First-principles data

Formula & Symmetry & Case & Theory & Remark & Result & experiment \\
\hline
ZnGeN2 & P-6m2 & at 4 GPa & DFT (LDA) & - & volume 11.9 Å³/atom & ZnGeN2 (Pna21) at ambient pressure: volume = 11.40 Å³/atom (diffraction) \\
Cs$_2$LiInCl$_6$ & R$\bar{3}$m & - & DFT (LDA) & - & formation energy -1.88 eV/atom & - \\
Al4PAs3 & I-42m & - & HSE06@PBE & - & computed smallest direct gap 2.150 eV & - \\
Pb4S2SeTe & Pm & - & DFT (LDA) & - & formation energy -0.48 eV/atom & - \\
CoNi$_3$Si$_8$ & P4/mmm & - & DFT (LDA) & - & volume 12.6 Å³/atom & - \\
AuCuIn & Cmcm & +1% biaxial strain in the (001) plane & DFT-PBE & - & lattice constant a 3.294 Å; lattice constant b 14.51 Å; lattice constant c 4.470 Å; density 11.67 g/cm³; mean distance to the nearest neighbour 2.778 Å; shortest distance from Cu to its first shell of neighbours 2.764 Å & - \\
Ni$_3$Cu$_2$Al$_5$ & P4/mmm & -3% uniaxial strain along [110] & DFT-PBE & - & mean transverse strain 0.987 % & - \\
Fe$_2$PtNi$_5$ & Pmmm & - & PET-OMat-S (machine-learned potential) & without LO-TO splitting & highest zone-center phonon frequency 261 cm-1 & - \\
TlI & F-43m & - & DFT-PBE & - & hole mass (harmonic mean over directions) 1.242 m_e & - \\
MoRuNi$_2$ & Pmmm & - & DFT-PBEsol & - & formation energy 0.04 eV/atom & - \\
C38-type manganese aluminum germanide & - & - & DFT-PBEsol & - & lattice constant a 3.848 Å; lattice constant c 5.829 Å; density 5.947 g/cm³; mean distance to the nearest neighbour 2.506 Å; shortest distance from Al to its first shell of neighbours 2.519 Å; longest distance from Al to its first shell of neighbours 2.723 Å & a = 3.914, c = 5.933 Å (Cu2Sb type), density = 5.65 g/cm³ (tetragonal) \\
Cd2Hg3Se2Te3 & Imm2 & +1.5% biaxial strain in the (001) plane & DFT-PBEsol & - & volume 32.3 Å³/atom & - \\
Zn$_2$SnGeO$_6$ & R3 & at 16 GPa & DFT-PBE & - & lattice constant a 5.108 Å; lattice constant c 13.46 Å; density 6.848 g/cm³; mean distance to the nearest neighbour 1.930 Å; shortest distance from O to its first shell of neighbours 1.872 Å; longest distance from O to its first shell of neighbours 2.210 Å & - \\
hexagonal tungstic oxide & P6/mmm & - & DFT-PBE & - & elastic constant C33 569.0 GPa; elastic constant C44 61.34 GPa; Poisson's ratio (Hill average) 0.233; longitudinal speed of sound in a polycrystal 7.223 km/s; transverse speed of sound in a polycrystal 4.260 km/s; elastic Debye temperature 568.8 K & WO3 (phase not stated): Debye temperature = 380 K (1 to 55 K, calorimetric, heat capacity) \\
Ti2SiGeO8 & Imm2 & -3% biaxial strain in the (001) plane & DFT (LDA) & - & volume 8.9 Å³/atom & - \\
ErAs & Fm-3m & - & MS2 & - & volume 23.5 Å³/atom & volume = 23.54 Å³/atom (diffraction) \\
NaAg$_2$PS$_4$ & I$\bar{4}$2m & - & DFT-PBE & - & computed band gap 1.67 eV & - \\
Ta$_4$NbTiC$_4$ & C2/m & - & PET-OMat-S (machine-learned potential) & - & volume 12.7 Å³/atom & - \\
Zn$_3$O$_4$ & Fd$\bar{3}$m & - & RPBE & - & computed band gap 0.00 eV & - \\
PdNiSn$_2$ & Pmn2$_1$ & - & DFT-PBEsol & - & density of states within about 0.2 eV of the Fermi level 0.274 states/eV per atom & - \\
WSi & P$\bar{6}$m2 & - & DFT-PBE & - & density of states within about 0.2 eV of the Fermi level 0.333 states/eV per atom; mean Fermi velocity 4.873 10⁵ m/s & - \\
titanium orthosilicate & Fmmm & - & DFT-PBEsol & - & computed band gap 3.42 eV & - \\
CdZnSe$_2$ & P3m1 & +1% biaxial strain in the (0001) plane & DFT-PBEsol & - & strain normal to the (0001) plane -0.724 % & - \\
WC-type tungsten mononitride & - & -2.25% biaxial strain in the (0001) plane & DFT-PBEsol & - & volume 9.8 Å³/atom & unstrained WN (P-6m2): volume = 10.23 Å³/atom (diffraction) \\
Ga$_2$AlN$_3$ & P6$_3$mc & - & PET-OMat-S (machine-learned potential) & - & volume 11.4 Å³/atom & - \\
Au$_2$Cu & P$\bar{3}$m1 & +1.5% biaxial strain in the (0001) plane, other dimensions held & AM05 & - & density of states within about 0.2 eV of the Fermi level 0.288 states/eV per atom; mean Fermi velocity 11.28 10⁵ m/s; energy relative to the unstrained cell 7.301 meV/atom; mean in-plane stress, positive in tension 4.905 GPa & - \\
YIn2N3 & P-3m1 & - & r2SCAN+rVV10 & - & formation energy -0.69 eV/atom & - \\
lead(II) selenite & P2$_1$/m & +1.6% biaxial strain in the (001) plane & DFT (LDA) & - & energy relative to the unstrained cell 2.757 meV/atom; mean in-plane stress, positive in tension 1.712 GPa & - \\
HfZrSi$_2$O$_8$ & C222 & - & HSEsol & - & computed smallest direct gap 5.240 eV & - \\
orthorhombic perovskite barium titanium oxide & - & -2.4% uniaxial strain along [100] & rigid-ion Morse (force field) & doubtful & volume 12.7 Å³/atom & unstrained BaTiO3 (Amm2): volume = 12.85 Å³/atom (diffraction) \\
Hf$_2$ZrTiSi$_4$ & Pm & -0.8% biaxial strain in the (010) plane & DFT (r2SCAN) & - & lattice constant a 5.157 Å; lattice constant b 3.762 Å; lattice constant c 6.776 Å; density 7.686 g/cm³; mean distance to the nearest neighbour 2.551 Å; shortest distance from Si to its first shell of neighbours 2.428 Å & - \\
wurtzite mercuric selenide & - & - & PBE+D3(BJ) & - & computed band gap 0.00 eV & HgSe (F-43m): band gap = 0.0 eV (zero-gap material) \\